Simulation summary

Calculations on ZrIrAuZn (I-4m2) with HSE06 yield a theoretical band gap of 0.00 eV.
With PBEsol, we obtain for Cs₂Al₂P₂S (C2/m) (-2% isotropic strain within the (001) plane) (remark: without LO-TO splitting) a highest zone-center phonon of 458 cm⁻¹.
With r²SCAN, we obtain for Ta₂Mo₃Ni (R-3m) a volume of 15.8 Å³ per atom.
Calculations on BeTe (beryllium telluride) (P4₂/mnm) (under uniaxial strain of -1% in the [110] direction) with HSE06 yield a theoretical smallest direct gap of 2.829 eV. Measurements on unstrained BeTe (F-43m) find a smallest direct gap of 4.2 eV.
With HSE06, we obtain for VMnFeSn (F-43m) a volume of 12.8 Å³ per atom.
With HSE06, we obtain for Ga₆Sb₃Se₂S (C2/m) a density of states within about 0.4 eV of the Fermi level of 0.309 states/eV per atom.
Calculations on Ru₂PtNi (Pmm2) with r²SCAN yield a density of states within about 0.2 eV of the Fermi level of 0.996 states/eV per atom, a mean Fermi velocity of 3.787 10⁵ m/s, a Drude plasma energy (mean over directions) of 6.116 eV and a resistivity times mean free path, ρλ (mean over directions) of 6.280 10⁻¹⁶ Ω m².
Calculations on CuAu₂BiIn (P3m1) with HSE06 yield a formation energy of -0.02 eV per atom.
Calculations on zinc-blende GaN (F-43m) (+1.5% uniaxial strain along [111]) with MS-B86bl yield a volume of 11.6 Å³ per atom. In experiments on unstrained GaN (P63mc), the volume is 11.52 Å³/atom (diffraction).
With r2SCAN+rVV10, we obtain for Pt₂Te₂ClF₃ (P1) a bulk modulus of 29 GPa.
Calculations on AgYAl4 (Immm) (on the lattice of MgYAl4) with LDA (VWN) yield a density of states within about 0.2 eV of the Fermi level of 0.436 states/eV per atom.
With LDA, we obtain for L10 manganese aluminum (remark: doubtful: it relaxed to a cell whose proportions differ from the given one's by over 8%) a density of states within about 0.2 eV of the Fermi level of 0.626 states/eV per atom, a mean Fermi velocity of 4.217 10⁵ m/s, a spin polarisation near the Fermi level of -40.06 % and a largest spin moment on one atom of 1.982 μB. In the lab, MnAl (τ, P4/mmm) shows an ordered moment of 1.94 μB (for Mn).
Calculations on YAlO3 (P3m1) with PBEsol yield a static dielectric constant of 13.4. In experiments on YAlO3 (orthorhombic, Pnma), the static permittivity is 16 (at 1 MHz).
With MACE-MPA-0 (machine-learned potential), we obtain for AgIn₃As₂S₂ (P-4m2) (under 3 GPa) a lowest optical phonon at the zone centre (negative if imaginary) of 38.85 cm⁻¹.
With PET-OMat-S (machine-learned potential), we obtain for In₂Ga₂SbAs₃ (R3m) a bulk modulus of 49 GPa.
Calculations on Mg₂AuAs (Fm-3m) with MACE-MPA-0 (machine-learned potential) yield a lowest optical phonon at the zone centre (negative if imaginary) of 82.99 cm⁻¹.
With HSE06+D3, we obtain for SrCaI4 (P2/m) (+2% biaxial strain in the (100) plane) a lowest optical phonon at the zone centre (negative if imaginary) of 34.47 cm⁻¹.
Calculations on Rb2CdBr4 (I4/mmm) with PBEsol yield a lowest optical phonon at the zone centre (negative if imaginary) of 16.93 cm⁻¹.
Calculations on BaMgGa (P4/nmm) (keeping the BaMgSi lattice) with HSE06 yield a density of states within about 0.2 eV of the Fermi level of 0.663 states/eV per atom.
Calculations on Rb₂PbF₂Cl₂ (I4/mmm) with PBEsol yield an elastic constant C13 of 9.53 GPa, an elastic constant C33 of 35.93 GPa, an elastic constant C44 of 5.89 GPa, a Poisson's ratio (Hill average) of 0.301, a longitudinal speed of sound in a polycrystal of 3.095 km/s and a transverse speed of sound in a polycrystal of 1.650 km/s.
With PET-OMAD-S (machine-learned potential), we obtain for NbGe2 (Fddd) a formation energy of -0.45 eV per atom. Experiment gives NbGe2 (hexagonal, P6222) a formation enthalpy of -87.1 kJ/mol (298 K, derived from disproportionation temperature and thermodynamic data).
Calculations on HfZr₃Cl₈ (R3m) with HSE06+D3 yield a theoretical smallest direct gap of 1.502 eV.
With HSE06, we obtain for ZnWO4 (I41/a) a theoretical band gap of 3.41 eV.
With LDA, we obtain for LiCu3 (Pm-3m) a formation energy of -0.03 eV per atom.